First-principles data

| Crystal | Space group | System | Theory | Remark | Result | experiment |
|---|---|---|---|---|---|---|
| AgCo | P6̄m2, hexagonal | - | PET-OMat-S (machine-learned potential) | - | GH 43.21 GPa; Hill-averaged Young's modulus 116.2 GPa; single-crystal elastic constant C11 205.7 GPa; single-crystal elastic constant C12 119.2 GPa; single-crystal elastic constant C13 69.20 GPa; single-crystal elastic constant C33 203.1 GPa | - |
| beta-KBiS₂ | - | - | DFT (LDA) | - | GH 27.31 GPa; Hill-averaged Young's modulus 69.16 GPa; single-crystal elastic constant C11 90.05 GPa; single-crystal elastic constant C12 26.82 GPa; single-crystal elastic constant C13 34.38 GPa | - |
| Nb₃Al₃C₅ | P6₃/mmc, hexagonal | - | SevenNet-0 (machine-learned potential) | - | GH 99.72 GPa; Hill-averaged Young's modulus 257.2 GPa; single-crystal elastic constant C11 366.0 GPa; single-crystal elastic constant C12 174.5 GPa; single-crystal elastic constant C13 121.6 GPa; single-crystal elastic constant C33 290.9 GPa | - |
| Sr₂TiRuO₆ | P4/mbm, tetragonal | - | MACE-MPA-0 (machine-learned potential) | - | GH 66.24 GPa; Hill-averaged Young's modulus 174.6 GPa; maximum zone-centre phonon frequency ω_max of the modelled cell 763.9 cm⁻¹; total-energy difference E − E(ordered I4/m) 5.653 meV atom⁻¹; Poisson's ratio (Voigt–Reuss–Hill average) 0.318; isotropic aggregate VP 6.638 km s⁻¹ | - |
| AuInAl | F4̄3m, cubic | - | SevenNet-0 (machine-learned potential) | - | GH 9.19 GPa; Hill-averaged Young's modulus 26.52 GPa; single-crystal elastic constant C11 90.62 GPa; single-crystal elastic constant C12 69.42 GPa; single-crystal elastic constant C44 8.36 GPa; Poisson's ratio (Voigt–Reuss–Hill average) 0.442 | - |
| RuSi₂ | Fm3̄m, cubic | in the CoSi₂ lattice | PET-OMat-S (machine-learned potential) | - | GH 21.01 GPa; Hill-averaged Young's modulus 61.83 GPa; single-crystal elastic constant C11 378.2 GPa; single-crystal elastic constant C12 348.8 GPa; single-crystal elastic constant C44 26.67 GPa | - |
| Cs₂SnCdBr₃Cl₃ | Pmmm, orthorhombic | - | MACE-MPA-0 (machine-learned potential) | - | GH 11.33 GPa; Hill-averaged Young's modulus 29.02 GPa | - |
| NbAlN | P31m, trigonal | - | MACE-MPA-0 (machine-learned potential) | - | GH 70.44 GPa; Hill-averaged Young's modulus 191.5 GPa; single-crystal elastic constant C11 348.6 GPa; single-crystal elastic constant C12 206.4 GPa; single-crystal elastic constant C13 168.8 GPa; single-crystal elastic constant C33 285.4 GPa | - |
| Rb2TiCl4Br2 | Imm2 | - | PET-OMAD-S (machine-learned potential) | - | GH 7.05 GPa; Hill-averaged Young's modulus 17.93 GPa; Poisson's ratio (Voigt–Reuss–Hill average) 0.272; isotropic aggregate VP 2.590 km s⁻¹; speed of sound (shear waves, polycrystal) 1.450 km s⁻¹; θD from elastic constants 157.1 K | - |
| Ga₄P₂AsSb | Cm, monoclinic | - | PET-OMat-S (machine-learned potential) | - | GH 39.07 GPa; Hill-averaged Young's modulus 96.40 GPa; Poisson's ratio (Voigt–Reuss–Hill average) 0.234; estimated Vickers hardness (empirical correlation) 5.899 GPa; isotropic aggregate VP 4.886 km s⁻¹; speed of sound (shear waves, polycrystal) 2.880 km s⁻¹ | - |
| fcc Sc | - | - | MACE-MPA-0 (machine-learned potential) | - | GH 26.12 GPa; Hill-averaged Young's modulus 66.56 GPa; structural energy difference ΔE relative to the hcp phase 51.69 meV atom⁻¹; Poisson's ratio (Voigt–Reuss–Hill average) 0.274; isotropic aggregate VP 5.273 km s⁻¹; speed of sound (shear waves, polycrystal) 2.941 km s⁻¹ | Sc (P63/mmc): longitudinal speed of sound 5.57 km/s (polycrystal, transducer transit time), transverse speed of sound 3.07 km/s; Sc (hcp, α, P63/mmc): Poisson's ratio 0.279 (298 K); Sc (hexagonal, P63/mmc): shear modulus 29.1 GPa; Sc (α, hcp, P63/mmc): Young's modulus 75.2 GPa (300 K) |
| AuAg₃Sn₄ | P2/m, monoclinic | - | SevenNet-l3i5 (machine-learned potential) | - | GH 10.12 GPa; Hill-averaged Young's modulus 28.74 GPa; Poisson's ratio (Voigt–Reuss–Hill average) 0.420; isotropic aggregate VP 2.917 km s⁻¹; speed of sound (shear waves, polycrystal) 1.083 km s⁻¹; θD from elastic constants 127.0 K | - |
| TaNbSb₂ | Imm2, orthorhombic | - | MACE-MPA-0 (machine-learned potential) | - | GH 70.78 GPa; Hill-averaged Young's modulus 183.1 GPa; Poisson's ratio (Voigt–Reuss–Hill average) 0.293; isotropic aggregate VP 4.923 km s⁻¹; speed of sound (shear waves, polycrystal) 2.663 km s⁻¹; θD from elastic constants 318.1 K | - |
| Na2TaNbO6 | R3 | - | SevenNet-0 (machine-learned potential) | - | GH 51.42 GPa; Hill-averaged Young's modulus 133.6 GPa; single-crystal elastic constant C11 199.2 GPa; single-crystal elastic constant C12 70.33 GPa; single-crystal elastic constant C13 69.19 GPa; single-crystal elastic constant C33 184.5 GPa | - |
| CoPtNi₂ | Pmmm, orthorhombic | - | EAM (force field) | - | GH 61.42 GPa; Hill-averaged Young's modulus 166.9 GPa; Poisson's ratio (Voigt–Reuss–Hill average) 0.358; isotropic aggregate VP 4.579 km s⁻¹; speed of sound (shear waves, polycrystal) 2.152 km s⁻¹; θD from elastic constants 318.3 K | - |
| Cr₂AlNbTe₆ | R3, rhombohedral | - | PET-OMat-S (machine-learned potential) | - | GH 26.12 GPa; Hill-averaged Young's modulus 63.47 GPa; single-crystal elastic constant C11 78.93 GPa; single-crystal elastic constant C12 31.72 GPa; single-crystal elastic constant C13 23.85 GPa; single-crystal elastic constant C33 40.23 GPa | - |
| Al₂AsP | P3m1, trigonal | - | PET-OMat-S (machine-learned potential) | - | GH 43.30 GPa; Hill-averaged Young's modulus 108.9 GPa; single-crystal elastic constant C11 138.5 GPa; single-crystal elastic constant C12 51.04 GPa; single-crystal elastic constant C13 34.74 GPa; single-crystal elastic constant C33 154.3 GPa | - |
| HgSiN2 | R3m | - | PET-OMAD-S (machine-learned potential) | - | GH 57.34 GPa; Hill-averaged Young's modulus 153.5 GPa; single-crystal elastic constant C11 225.1 GPa; single-crystal elastic constant C12 107.6 GPa; single-crystal elastic constant C13 105.5 GPa; single-crystal elastic constant C33 372.1 GPa | - |
| Sr₃MgSi₈ | R32, rhombohedral | - | SevenNet-0 (machine-learned potential) | doubtful: it relaxed to a cell whose proportions differ from the given one's by over 8% | GH 6.16 GPa; Hill-averaged Young's modulus 17.85 GPa; single-crystal elastic constant C11 70.87 GPa; single-crystal elastic constant C12 49.44 GPa; single-crystal elastic constant C13 52.50 GPa; single-crystal elastic constant C33 62.26 GPa | - |
| ScAl₃O₆ | R3, rhombohedral | - | MACE-MPA-0 (machine-learned potential) | - | GH 100.7 GPa; Hill-averaged Young's modulus 249.4 GPa; single-crystal elastic constant C11 388.6 GPa; single-crystal elastic constant C12 151.4 GPa; single-crystal elastic constant C13 51.47 GPa; single-crystal elastic constant C33 231.1 GPa | - |
| Ti2Mo4Co7 | R3m | - | MACE-MPA-0 (machine-learned potential) | - | GH 78.81 GPa; Hill-averaged Young's modulus 209.2 GPa; single-crystal elastic constant C11 313.7 GPa; single-crystal elastic constant C12 152.1 GPa; single-crystal elastic constant C13 136.8 GPa; single-crystal elastic constant C33 337.3 GPa | - |
| KLaCd2O4 | P4/mmm | - | SevenNet-0 (machine-learned potential) | - | GH 26.97 GPa; Hill-averaged Young's modulus 68.63 GPa; single-crystal elastic constant C11 149.1 GPa; single-crystal elastic constant C12 88.09 GPa; single-crystal elastic constant C13 2.91 GPa; single-crystal elastic constant C33 57.50 GPa | - |
| Sr₂HfGeO₆ | Fm3̄m, cubic | pressure: 5 GPa | DFT (LDA) | - | GH 124.8 GPa; Hill-averaged Young's modulus 315.9 GPa; single-crystal elastic constant C11 420.5 GPa; single-crystal elastic constant C12 125.8 GPa; single-crystal elastic constant C44 111.7 GPa | - |
| 2H-WSe₂ | - | - | rev-vdW-DF2 | - | GH 36.61 GPa; Hill-averaged Young's modulus 87.65 GPa; single-crystal elastic constant C11 191.6 GPa; single-crystal elastic constant C12 38.32 GPa; single-crystal elastic constant C13 9.28 GPa | WSe2 (P63/mmc): Young's modulus 258.6 GPa (monolayer) |
| InB5As2Sb4 | P3m1 | - | PET-MAD-S 1.6 (machine-learned potential) | - | GH 60.60 GPa; Hill-averaged Young's modulus 149.5 GPa; single-crystal elastic constant C11 180.7 GPa; single-crystal elastic constant C12 44.18 GPa; single-crystal elastic constant C13 43.81 GPa; single-crystal elastic constant C33 218.9 GPa | - |
| In₂AlGaSb₄ | Pm, monoclinic | - | PET-OMat-S (machine-learned potential) | - | GH 22.09 GPa; Hill-averaged Young's modulus 56.14 GPa | - |
| In₃GaAs₃Sb | Amm2, orthorhombic | - | MACE-MPA-0 (machine-learned potential) | - | GH 20.10 GPa; Hill-averaged Young's modulus 52.73 GPa; Poisson's ratio (Voigt–Reuss–Hill average) 0.312; estimated Vickers hardness (empirical correlation) 3.034 GPa; isotropic aggregate VP 3.734 km s⁻¹; speed of sound (shear waves, polycrystal) 1.952 km s⁻¹ | - |
| HfTiWN3 | P3m1 | - | PET-OMAD-S (machine-learned potential) | - | GH 97.98 GPa; Hill-averaged Young's modulus 264.1 GPa; single-crystal elastic constant C11 395.2 GPa; single-crystal elastic constant C12 189.3 GPa; single-crystal elastic constant C13 270.8 GPa; single-crystal elastic constant C33 365.9 GPa | - |
| CsCl-type AlRh | - | - | SevenNet-l3i5 (machine-learned potential) | - | GH 48.40 GPa; Hill-averaged Young's modulus 134.3 GPa; Poisson's ratio (Voigt–Reuss–Hill average) 0.388; isotropic aggregate VP 5.766 km s⁻¹; speed of sound (shear waves, polycrystal) 2.469 km s⁻¹; θD from elastic constants 348.1 K | - |
| LiLu₄AlSe₈ | F4̄3m, cubic | - | PET-MAD-S 1.6 (machine-learned potential) | - | GH 24.92 GPa; Hill-averaged Young's modulus 64.91 GPa; single-crystal elastic constant C11 82.45 GPa; single-crystal elastic constant C12 40.86 GPa; single-crystal elastic constant C44 28.13 GPa | - |
| PbSb₂S₂Te₂ | R3̄m, rhombohedral | - | rVV10 | - | GH 21.95 GPa; Hill-averaged Young's modulus 55.36 GPa; single-crystal elastic constant C11 81.81 GPa; single-crystal elastic constant C12 23.13 GPa; single-crystal elastic constant C13 25.36 GPa; single-crystal elastic constant C33 46.88 GPa | - |
| Cd₂SeTe | P3m1, trigonal | - | DFT-PBE | - | GH 13.54 GPa; Hill-averaged Young's modulus 36.43 GPa; single-crystal elastic constant C11 58.39 GPa; single-crystal elastic constant C12 32.14 GPa; single-crystal elastic constant C13 26.30 GPa | - |